Compound & Symmetry & System & Theory & Remark & Result & experimental value \\
\hline
Al1 Co2 Mn1 & Fm$\bar{3}$m, No. 225 & Pb$_\text{Mn}$, site fraction 1/8 & PBEsol & - & a 5.684 Å; average of the 8 shortest interatomic distances from the doping site 2.545 Å; ΔV/V (per-atom volumes) 3.194 % & - \\
Ni2 P3 Zr2 & P$\bar{1}$, No. 2 & Al$_\text{Ni}$ (site 1 of 2), site fraction 1/8 & HSE12s & - & electronic DOS in a window of about ±0.4 eV centered on the Fermi energy 0.271 states/eV per atom & - \\
LaPd4Sn6 & I-42m & (001) surface, 10.0 Å film & PBEsol & - & specific surface energy 0.67 J m-2 & - \\
Co1 Ni4 Si10 & I4/m, No. 87 & - & OFR2 & doubtful: it includes the strain energy of another functional's geometry & E$_{form}$ -0.41 eV per atom & - \\
Sb1 Te1 Ti1 & C2/m, No. 12 & V$_\text{Sb}^{0}$, 30-atom host supercell & LDA & - & electronic DOS in a window of about ±0.4 eV centered on the Fermi energy 0.454 states/eV per atom & - \\
Mg4Sc5Au & P4/mmm & - & HSE03 & - & electronic DOS in a window of about ±0.4 eV centered on the Fermi energy 0.750 states/eV per atom & - \\
(11$\bar{2}$0) F6 Mn2 Sn1 surface & P$\bar{3}$1m, No. 162 & 5.5 Å slab & HSE06 & - & electron affinity 2.13 eV & - \\
stannite Cu$_2$HgSnS$_4$ & - & Pb$_\text{Sn}$, site fraction 1/4 & PBEsol0 & - & computed largest gap near E$_F$ 0.852 eV; computed HOMO-LUMO gap 0.852 eV & undoped Cu2HgSnS4 (I-42m): optical gap 0.9 eV (at an unstated temperature) \\
Mo2 Ta1 W5 & Pbam, No. 55 & V$_\text{W}^{0}$ (site 3 of 3), 32 atoms per supercell, pure elements as reference & PBEsol & doubtful & ΔE$_f$ 3.75 eV & - \\
Bi2OS2 & C2/m & - & HSE06+D3 & - & mean layer spacing 5.382 Å & - \\
Ge1 Mn1 Na2 O4 & Pc, No. 7 & Fe$_\text{Mn}$, site fraction 1/4 & r²SCAN & - & a 5.398 Å; lattice constant b 5.763 Å; c 8.870 Å; average of the 4 shortest interatomic distances from the doping site 1.993 Å; ΔV/V (per-atom volumes) -0.450 % & - \\
TaNbAs2 & Imm2 & neutral Ta-on-Nb antisite, under -2.4% of biaxial strain in the (001) plane ({001} on the underlying tetragonal axes), 36-atom cell & PBEsol & - & average nearest-neighbor outward relaxation at the defect site 0.001 Å; maximum host-atom displacement 0.006 Å & - \\
HfPd4Zn5 & P4/mmm & (110) surface, 8.7 Å film & HSE12 & - & WF 4.45 eV & - \\
Al2 Ga4 P3 Sb3 & Cm, No. 8 & In$_\text{Al}$ (next to 2 P and 2 Sb), site fraction 1/6 & HSE06 & - & computed largest gap near E$_F$ 1.141 eV; computed HOMO-LUMO gap 1.141 eV & - \\
Ba1 Cd2 Rb2 S2 Se2 & Cm, No. 8 & - & HSE06 & - & E$_{form}$ -1.27 eV per atom & - \\
Al1 Fe8 Ti3 & P3m1, No. 156 & V$_\text{Fe}^{0}$ (site 1 of 4), 36 atoms per supercell, pure elements as reference & PBEsol & - & ΔE$_f$ 2.48 eV & - \\